Computed values

At the r2SCAN meta-GGA level, PbSi5C3Ge3 [P3m1] (+1.5% uniaxial strain along [1-100]) shows a calculated band-gap energy of 0.0 eV.

At the DFT (PBEsol) level, Ag2SnSi [Pmn2_1] shows a mean atomic volume of 19 A^3/atom.

Experiment gives unstrained V2O5 (Pmmn) a smallest direct gap of 2.3 eV (powder, diffuse reflectance). At the HSE06 hybrid DFT level, V2O5 [P-1] (+3% biaxial strain in the (100) plane, other dimensions held) shows a calculated minimum direct band gap of 3.072 eV.

At the r²SCAN+rVV10 level, HfTi2VO8 [Cm] (remark: doubtful: it includes the strain energy of another functional's geometry) shows a formation energy of -3.3 eV atom⁻¹.

At the DFT (PBE) level, AlInGa2O6 [R3] (remark: doubtful) shows a directionally averaged hole effective mass (harmonic mean) of 1.615 mₑ.

In experiments on SnO2 (P42/mnm), the band gap is 3.6 eV (300 K, optical). According to GW (G0W0 from LDA), rutile SnO2 [P42/mnm] has a calculated band-gap energy of 2.3 eV.

At the DFT (PBE) level, GaAlP2 [P-4m2] (+1% biaxial strain in the (001) plane) shows an out-of-plane strain ε⊥ for the (001) orientation of -0.909 %.

According to rVV10, MoReTe4 [P-6m2] (under 3 GPa pressure) has a unit cell dimension a of 3.593 Å, a cell length c of 13.46 Å, a density ρ of 8.746 g cm⁻³, an average nearest-neighbor distance ⟨dNN⟩ of 2.735 Å, a d_min(Mo–first shell) of 2.755 Å and a maximum first-shell bond length around molybdenum of 2.755 Å.

According to MACE-MPA-0 (machine-learned potential), ZrSnO4 [Cmmm] ((010) plane strained biaxially by -2%) has a softest optical mode frequency at q = 0 (negative if unstable) of 99.86 cm^-1.

At the DFT (PBE) level, Al3AgSn [Cm] (under 5 GPa pressure) shows a calculated band-gap energy of 0.0 eV.

When unstrained NaAlSi (P4/nmm) is measured, the volume is 21.03 Å³/atom (diffraction). According to PET-OMat-S (machine-learned potential), NaAlSi [P4/nmm] ((110) plane strained biaxially by -0.5%) has a mean atomic volume of 21 A^3/atom.

At the DFT (PBE) level, HfIr3Rh3As4 [Amm2] shows a unit cell dimension a of 3.738 Å, a lattice constant b of 7.314 Å, a cell length c of 12.81 Å, a density ρ of 12.93 g cm⁻³, an average nearest-neighbor distance ⟨dNN⟩ of 2.479 Å and a d_min(Ir–first shell) of 2.389 Å.

According to DFT (PBEsol), CdCl2 [Pnnm] (remark: without LO-TO splitting) has a top zone-centre optical mode of 275 cm^-1.

As measured, unstrained HfC (rocksalt, Fm-3m) has a density of 12.3 g/cm³ (298 K). At the DFT (PBEsol) level, zinc-blende hafnium monocarbide (+2.4% uniaxial deformation along [111]) shows a unit cell dimension a of 5.008 Å, a density ρ of 10.08 g cm⁻³, an average nearest-neighbor distance ⟨dNN⟩ of 2.164 Å, a d_min(Hf–first shell) of 2.164 Å, a maximum first-shell bond length around hafnium of 2.184 Å and a ⟨ε⊥⟩ of -0.812 %.

At the DFT (PBEsol) level, Al2NP [P-4m2] (+2.4% biaxial strain in the (110) plane) shows a mean atomic volume of 15 A^3/atom.

As measured, unstrained Cu2PbO2 (C2/c) has a volume of 15.08 Å³/atom (diffraction). According to DFT-LDA, Cu2PbO2 [C2/c] ((010) plane strained biaxially by -1.5%) has a mean atomic volume of 14 A^3/atom.

At the DFT (PBE) level, Cu3Bi2PS6 [P-3m1] shows a formation energy of -0.1 eV atom⁻¹.

According to HSE06@PBE, Ga4Cl7 [R-3m] has a calculated band-gap energy of 4.0 eV.

At the SevenNet-l3i5 (machine-learned potential) level, Cu2InAlS4 [P-3m1] shows a Voigt–Reuss–Hill shear modulus of 16.00 GPa, a Hill Young's modulus EH of 44.39 GPa, a c11 of 76.15 GPa, a c12 of 35.22 GPa, a c13 of 52.40 GPa and a c33 of 250.6 GPa.

At the DFT (PBEsol) level, GaAl3O6 [Cm] shows an effective mass of electrons of 0.35 mₑ.

According to GFN1-xTB (tight binding), GeSi5N8 [Pm] ((100) plane strained biaxially by -1.2%) has a mean atomic volume of 11 A^3/atom.

According to HSE06@PBE, Cd3F2Br2Cl2 [Fmmm] (+1% uniaxial strain along [010]) has a calculated band-gap energy of 3.5 eV.

When unstrained WSe2 (2H, P63/mmc) is measured, the band gap is 1.2 eV. At the PBE0@PBE level, 2H-tungsten(IV) selenide [P6_3/mmc] (ε_biax = +2.4% in the (0001) plane, all other strains zero) shows a calculated band-gap energy of 1.9 eV.

According to DFT (PBEsol), SrCaTi2O6 [Cmcm] (+2% biaxial strain in the (001) plane) (remark: doubtful) has a directionally averaged hole effective mass (harmonic mean) of 1.766 mₑ.